Simulation summary

r²SCAN+rVV10 run on monoclinic LaSbAs (C2/m, monoclinic) finished: E_f = -1.18 eV atom⁻¹
r2SCAN run on monoclinic barium selenite (BaSeO3) (P2_1/m, monoclinic) finished: E_f = -2.07 eV atom⁻¹ [experiment: formation enthalpy = -249.31 kcal/mol (298 K, reaction calorimetry)]
r2SCAN run on trigonal W7Os3B2C6 (P3m1, trigonal) finished: E_f = -0.13 eV atom⁻¹
r2SCAN run on B2 TiCo (Pm-3m, cubic), non-spin-polarized finished: E_f = -0.25 eV atom⁻¹ [experiment: TiCo (Pm-3m): formation enthalpy = -82.6 kJ/mol (298 K, direct synthesis calorimetry)]
HSE06 run on BeSiN2 (P-4m2) finished: E_f = -1.30 eV atom⁻¹
PBE run on Nb2Os4Si3 (Ima2) finished: E_f = -0.34 eV atom⁻¹
r2SCAN run on rhombohedral Ce5Fe2B6 (R-3m, rhombohedral) finished: E_f = -0.39 eV atom⁻¹
r2SCAN run on rhombohedral Ba2Ag9Al6Ge2 (R-3m, rhombohedral) finished: E_f = -0.15 eV atom⁻¹
r2SCAN run on orthorhombic LuScB8 (Pmc2_1, orthorhombic) finished: E_f = -0.56 eV atom⁻¹
PBE run on rhombohedral germanium triphosphide (GeP3) (R-3m, rhombohedral) finished: E_f = -0.01 eV atom⁻¹
r²SCAN+U run on tetragonal BaCrO3 (P4/mbm, tetragonal) finished: E_f = -2.54 eV atom⁻¹
HSE06 run on tetragonal SrAgSF (P4/nmm, tetragonal) finished: E_f = -2.17 eV atom⁻¹